1. GeWO5 (space group Pmma): PBE a-axis length 6.766 Å, b 3.730 Å, lattice constant c 6.179 Å, mass density 7.166 g/cm^3, mean nearest-neighbor separation 1.898 Å, shortest Ge nearest-neighbour distance 1.863 Å
2. Zr3Ti3MoN7 (space group Cm): r2SCAN N(E) within ~0.4 eV of E_F 0.438 states/eV per atom
3. ordered Hf0.5Zr0.5O2 (space group P21/m), +1% [100] uniaxial strain, lateral dimensions fixed: PBEsol strain energy E_s 0.882 meV per atom, applied uniaxial stress (σ > 0 for tension) 3.085 GPa
4. BiNbSe4 (space group Cm): PET-OMat-S (machine-learned potential) lowest optical phonon frequency at Γ (imaginary shown as negative) 41.19 cm-1
5. MnFe2 (space group C2/m), uniaxial strain ∥ [100]: -2.25%: vdW-DF-cx (remark: doubtful) N(E) within ~0.4 eV of E_F 1.260 states/eV per atom, maximum site-projected spin moment 1.285 Bohr magnetons
6. cubic diamond (C), (111) in-plane biaxial strain of -1%: HSE06@PBE calculated band gap 5.30 eV [observed: unstrained C (diamond, Fd-3m): band gap = 5.33 eV (indirect)]
7. ordered KBr0.5I0.5 (space group P4/mmm): PBEsol elastic constant C13 3.97 GPa, elastic constant C33 32.37 GPa, elastic constant C44 4.02 GPa
8. ordered In1.5Al0.5BN3 (space group Cm), pressure: 2.5 GPa: r2SCAN a-axis length 12.02 Å, b 3.139 Å, lattice constant c 7.214 Å, mass density 6.011 g/cm^3, mean nearest-neighbor separation 1.735 Å, shortest N nearest-neighbour distance 1.488 Å
9. MoSeTe, two-dimensional crystal: LDA calculated band gap 1.14 eV
10. Fe8Pt4Sn4Si (space group I4/m): PBE volume per atom 15.3 Å^3/atom
11. ordered ZnSe0.5Te0.5 (space group P3m1): rSCAN (remark: doubtful: it includes the strain energy of another functional's geometry) formation enthalpy -0.66 eV/atom
12. VPtS2Se2 (space group P3m1): LDA net spin moment 0.20 μB per atom
13. BaPbTi2O6 (space group Amm2), uniaxial strain ∥ [001]: -1.6%: PBEsol a-axis length 7.893 Å, b 5.633 Å, lattice constant c 5.601 Å, mass density 7.152 g/cm^3, mean nearest-neighbor separation 2.039 Å, shortest Ba nearest-neighbour distance 2.744 Å
14. ordered W0.5Mo0.5SeTe (space group P-6m2), (0001) in-plane biaxial strain of +2.4%: PBEsol0 calculated min. direct gap 1.687 eV
15. ordered Cd0.5Mg0.5S0.5Se0.5 (space group Pmm2): PBE Debye temperature from elastic wave velocities 233.6 K
16. Fe5Pt3Ni2 (space group P2/m): PBE (remark: doubtful: it includes the strain energy of another functional's geometry) formation enthalpy -0.10 eV/atom
17. Ti4CrC5 (space group R-3m): MACE-MPA-0 (machine-learned potential) volume per atom 9.7 Å^3/atom
18. SrIn2Ag (space group P4/mmm): PBEsol lowest optical phonon frequency at Γ (imaginary shown as negative) 72.06 cm-1
19. VS2, two-dimensional crystal: PBEsol E_vac − E_F 5.99 eV
20. delta-TiH2: r2SCAN volume per atom 7.1 Å^3/atom [observed: volume = 7.25 Å³/atom (diffraction)]
21. ordered CuCl0.5I0.5 (space group P3m1): GFN1-xTB (tight binding) volume per atom 25.3 Å^3/atom
22. Pd3IrPt2Ge3 (space group Pm), (010) in-plane biaxial strain of +3%: PBEsol calculated band gap 0.00 eV
23. NaMo3Se3 (space group P63/m), -0.5% biaxial strain in the (11-20) plane: SevenNet-0 (machine-learned potential) volume per atom 21.6 Å^3/atom
24. ordered Sn0.5Ge0.5S0.5Se1.5 (space group P3m1), uniaxial strain ∥ [1-100]: -1%: r2SCAN+D3(BJ) mean lateral strain ε_lat 0.282 %
25. wurtzite AlSb: PET-MAD-S 1.6+D3(BJ) (machine-learned potential) volume per atom 29.1 Å^3/atom [observed: AlSb (F-43m): volume = 28.86 Å³/atom (diffraction)]
26. MgSnO2 (space group Pmm2), Pmm2 ordering, 67% unlike pairs: PBE+D3(BJ) volume per atom 16.2 Å^3/atom
27. W2Ta3 (space group Fmmm), uniaxial strain ∥ [100]: -2%: PET-OMAD-S (machine-learned potential) volume per atom 16.7 Å^3/atom
28. ZnGa2S4 (space group R-3m): PBE+D3(BJ) energy relative to the I-4 phase 79.91 meV per atom
29. CoZnOS (space group P3m1), +2.4% biaxial strain in the (0001) plane: PBEsol a-axis length 3.521 Å, lattice constant c 5.606 Å, mass density 4.754 g/cm^3, mean nearest-neighbor separation 2.055 Å, shortest S nearest-neighbour distance 2.237 Å, maximum first-shell S–neighbour separation r_max 2.255 Å
30. SrZrO3 (space group Amm2): PBE formation enthalpy -3.28 eV/atom [observed: SrZrO3 (orthorhombic perovskite, Pnma): formation enthalpy = -1768 kJ/mol (powder, 298.15 K, emf third-law analysis combined with binary oxide data)]
31. CaSnZr2O6 (space group P4/mmm): WC calculated min. direct gap 2.657 eV
32. WTiO4 (space group Cmmm): PBEsol N(E) within ~0.2 eV of E_F 0.587 states/eV per atom